Calculated properties

When Na2InScSeS3 (Pm) is calculated with MACE-MPA-0 (machine-learned potential), the volume per atom is 21.9 Å³/atom.

When ordered Zr$_{2}$In$_{0.5}$Ga$_{0.5}$ (C2/m) is calculated with HSE06, the lowest q = 0 optical phonon frequency ν$_{opt}$ (minus sign if imaginary) is 61.01 cm⁻¹.

We ran r2SCAN on calcium platinum gold phosphide (Ca$_{2}$PtAuP$_{2}$) (P-6m2) (+1.5% biaxial strain in the (001) plane) and found that its lowest q = 0 optical phonon frequency ν$_{opt}$ (minus sign if imaginary) is 51.16 cm⁻¹.

When AgAu$_{2}$TeSe$_{3}$I (Cm) (+3% uniaxial strain along [001], other dimensions held) is calculated with RS-DDH, the calculated VBM–CBM gap is 1.26 eV.

When In2S2Te (Immm) is calculated with PBEsol+D3(BJ), the density of states within about 0.2 eV of the Fermi energy is 0.290 states/eV per atom.

We ran HSE06 on rubidium iron sulfide (RbFeS$_{2}$) (C2/c) (on the lattice of RbFeSe2) and found that its magnetization M is 0.00 μ_B/atom.

When HgSn$_{2}$Se$_{2}$Te (P3m1) is calculated with PBEsol, the E$_{f}$ is -0.29 eV per atom.

When HfPdAl2 (P4/mmm) is calculated with SevenNet-0 (machine-learned potential), the E$_{f}$ is -0.60 eV per atom.

When AlB$_{3}$N$_{4}$ (Cm) (-0.8% uniaxial strain along [100]) is calculated with r²SCAN+rVV10, the unit-cell parameter a is 5.752 Å, the b-axis length is 2.595 Å, the c-axis lattice parameter is 9.129 Å, the density ρ is 2.856 g/cm³, the mean NN distance is 1.512 Å and the shortest center-to-vertex distance in the B coordination polyhedron is 1.465 Å.

When Ba2TiS2Te2 (I4/mmm) is calculated with r2SCAN, the E$_{f}$ is -1.87 eV per atom.

When magnesium mercury zinc sulfide (MgHgZnS$_{3}$) (Pmm2) is calculated with PET-OMat-S (machine-learned potential), the E$_{f}$ is -0.77 eV per atom.

When cesium potassium bismuth fluoride (CsKBiF$_{6}$) (P3m1) is calculated with HSE06, the density of states within about 0.2 eV of the Fermi energy is 0.503 states/eV per atom.

We ran HSE06 on Zn2Si2PAs3 (C2) and found that its calculated VBM–CBM gap is 1.79 eV.

When Nb3W3Mo3Mn2Fe (Imm2) is calculated with LDA, the density of states within about 0.4 eV of the Fermi energy is 0.745 states/eV per atom, the spin polarization near the Fermi level is 13.74 % and the maximum site-projected spin moment is 1.008 μB.

We ran r2SCAN on ordered BeS$_{0.5}$Se$_{0.5}$ (I-42d) (at 10 GPa) and found that its volume change is -9.047 %.

We ran SOGGA on Ba2CN2BrI (Cm) (at 6 GPa) and found that its volume per atom is 23.5 Å³/atom.

We ran BLYP on IrPt$_{3}$ intermetallic (Pm-3m) (remark: doubtful: it includes the strain energy of another functional's geometry) and found that its E$_{f}$ is 0.15 eV per atom.

When CaMg2Ni2 (I4/mmm) is calculated with PBEsol, the volume per atom is 18.6 Å³/atom.

When niobium boride (NbB$_{2}$) (Pmmn) is calculated with r2SCAN, the density of states within about 0.2 eV of the Fermi energy is 0.552 states/eV per atom, the isotropically averaged Drude plasma energy is 4.339 eV and the ρ × λ (directional average) is 10.80 10⁻¹⁶ Ω m².

When LaNi$_{3}$ZnAl intermetallic (P2/m) is calculated with HSE12s+SOC, the density of states within about 0.2 eV of the Fermi energy is 0.493 states/eV per atom.

We ran r²SCAN+D3(BJ) on SnBrI3 (P21) (at 4 GPa) (remark: doubtful; without LO-TO splitting) and found that its ω$_{max}$(Γ) is 267 cm⁻¹.

We ran HSE06 on Ti$_{2}$RhPtGa$_{2}$ intermetallic (P-6m2) (+1.6% biaxial strain in the (0001) plane) and found that its density of states within about 0.2 eV of the Fermi energy is 0.327 states/eV per atom, its strain energy E$_{s}$ is 8.212 meV per atom and its mean biaxial stress (tension positive) is 5.817 GPa.

When silver indium telluride (AgInTe$_{2}$) (I-42m) (-1% biaxial strain in the (110) plane) is calculated with PBEsol (remark: without LO-TO splitting), the ω$_{max}$(Γ) is 215 cm⁻¹. In the lab, unstrained AgInTe2 (I-42d) shows a highest zone-centre phonon of 168 cm⁻¹ (far-infrared reflectivity).

We ran r²SCAN+D3(BJ) on BaMgSe$_{2}$O$_{6}$ (R-3) and found that its E$_{f}$ is -1.94 eV per atom.

We ran optB88-vdW on lithium gold phosphide (LiAuP$_{2}$) (C2/m) and found that its E$_{f}$ is -0.37 eV per atom.

When CaMnSi$_{2}$O$_{6}$ (R-3) (-3% uniaxial strain along [11-20]) is calculated with LC-ωPBE, the lowest q = 0 optical phonon frequency ν$_{opt}$ (minus sign if imaginary) is 127.2 cm⁻¹.

When ordered Mg$_{0.75}$Cd$_{0.25}$S (P-43m) (-2.25% uniaxial strain along [001]) is calculated with HSEsol, the calculated smallest direct gap is 3.681 eV, the strain energy E$_{s}$ is 1.079 meV per atom and the stress along the uniaxial loading direction (positive for tension) is -0.618 GPa.

We ran HSE06 on manganese telluride (MnTe$_{2}$) (P-3m1) and found that its magnetization M is 1.04 μ_B/atom.

We ran optB88-vdW on CdHg5Se2Te4 (C2) (remark: doubtful: it includes the strain energy of another functional's geometry) and found that its enthalpy of mixing ΔH$_{mix}$ from the I-4m2 end members Hg$_{3}$SeTe$_{2}$ and Cd$_{3}$SeTe$_{2}$ is -1.472 meV per atom.

When MoRh (P4/mmm) is calculated with HISS, the calculated VBM–CBM gap is 0.00 eV. As measured, MoRh (phase not stated) has a band gap of 0 eV (a metal, no gap).

When CdZn5Se6 (P3m1) (on the lattice of MgZn5Se6) is calculated with r2SCAN, the lowest q = 0 optical phonon frequency ν$_{opt}$ (minus sign if imaginary) is 27.04 cm⁻¹, the one-third of the trace of the high-frequency dielectric tensor is 6.333 and the n$_{avg}$ (long-wavelength limit, mean over directions) is 2.517.

When LaAg4 (I4/mmm) is calculated with PBEsol, the E$_{f}$ is -0.17 eV per atom.